## ZnAlBiS (R3m)
DFT-LDA results
density of states N(E) averaged over approximately EF ± 0.2 eV: 0.091 states/eV per atom

## NbSi₄TiW₂ (Pmm2)
HSE results
density of states N(E) averaged over approximately EF ± 0.2 eV: 0.343 states/eV per atom

## AgCu₃ (Cmmm)
DFT-LDA results
density of states N(E) averaged over approximately EF ± 0.2 eV: 0.290 states/eV per atom
mean magnitude of the group velocity on the Fermi surface: 10.03 10⁵ m/s

## AlRu (Cmme)
WC results
density of states N(E) averaged over approximately EF ± 0.2 eV: 1.000 states/eV per atom

## BaCuPtZn (R3m)
GGA-PBEsol results
density of states N(E) averaged over approximately EF ± 0.2 eV: 0.432 states/eV per atom
Hill shear modulus: 24.87 GPa
VRH-averaged elastic modulus E: 65.86 GPa
C11: 129.6 GPa
C12: 62.38 GPa
C13: 25.37 GPa

## In₂LiPt (Fm3̄m)
DFT-LDA results
density of states N(E) averaged over approximately EF ± 0.2 eV: 0.243 states/eV per atom
mean magnitude of the group velocity on the Fermi surface: 10.98 10⁵ m/s

## GeNi₂Si₅Sr₂ (Amm2), 4 GPa
vdW-DF-cx results
density of states N(E) averaged over approximately EF ± 0.2 eV: 0.302 states/eV per atom

## CaSi₂Zn (R3̄m), keeping the CaZnGa₂ lattice
r2SCAN-L results
density of states N(E) averaged over approximately EF ± 0.2 eV: 0.422 states/eV per atom
mean magnitude of the group velocity on the Fermi surface: 6.243 10⁵ m/s

## Cu₄HfIn₂Ti (P4/mmm)
r²SCAN results
density of states N(E) averaged over approximately EF ± 0.2 eV: 0.386 states/eV per atom

## ordered Mg₀.₅Zn₀.₅Sc (Fm3̄m)
HSE03 results
density of states N(E) averaged over approximately EF ± 0.2 eV: 0.773 states/eV per atom
mean magnitude of the group velocity on the Fermi surface: 3.235 10⁵ m/s
Hill shear modulus: 39.07 GPa
VRH-averaged elastic modulus E: 96.80 GPa
C11: 86.40 GPa
C12: 49.40 GPa

## Ge₂Nb₂Y (I4/mmm)
DFT-LDA results
density of states N(E) averaged over approximately EF ± 0.2 eV: 0.315 states/eV per atom

## CN₂Ta₅Zr (P3m1)
HSE results
density of states N(E) averaged over approximately EF ± 0.2 eV: 0.330 states/eV per atom

## Ir₂LaP₂ (I4/mmm), 6 GPa
optB88-vdW results
density of states N(E) averaged over approximately EF ± 0.2 eV: 0.570 states/eV per atom

## CuC2N2S2 (C2/m)
DFT-LDA results
density of states N(E) averaged over approximately EF ± 0.2 eV: 0.773 states/eV per atom
maximum atom-resolved spin moment: 0.001 μ_B
expt.: CuC2N2S2 (P-1): ordered moment 0.3 μB (for Cu, at 1.4 K, by neutron diffraction, on a powder)

## La₂Mg (Cmcm), (001) biaxial strain, ε = +0.5%
MS1 results
density of states N(E) averaged over approximately EF ± 0.2 eV: 1.115 states/eV per atom

## Cs2AuCdI (P4/nmm)
WC results
density of states N(E) averaged over approximately EF ± 0.2 eV: 0.283 states/eV per atom

## NbV₂ (Fd3̄m)
rMS-RPBEl results
density of states N(E) averaged over approximately EF ± 0.2 eV: 1.485 states/eV per atom

## Hg3Sn2Se4Te (R3m)
DFT-LDA results
remark: doubtful
density of states N(E) averaged over approximately EF ± 0.2 eV: 0.372 states/eV per atom

## Ag2CuSbS4 (I-42m)
PBEsol+D3(BJ) results
density of states N(E) averaged over approximately EF ± 0.2 eV: 0.083 states/eV per atom

## antiperovskite La3InO (Pm-3m), at 1 GPa
MS-PBEl results
density of states N(E) averaged over approximately EF ± 0.2 eV: 0.569 states/eV per atom

## BiGaS₂ (P2/c)
r²SCAN results
density of states N(E) averaged over approximately EF ± 0.2 eV: 0.113 states/eV per atom

## ScHfPtZn (P4mm)
r²SCAN results
remark: doubtful
density of states N(E) averaged over approximately EF ± 0.2 eV: 0.474 states/eV per atom
mean magnitude of the group velocity on the Fermi surface: 4.165 10⁵ m/s

## AuLiPd₂Sc₂ (Amm2)
r2SCAN+SOC results
density of states N(E) averaged over approximately EF ± 0.2 eV: 0.611 states/eV per atom

## BaLa₂Se₃ (P3̄m1)
r²SCAN results
density of states N(E) averaged over approximately EF ± 0.2 eV: 0.453 states/eV per atom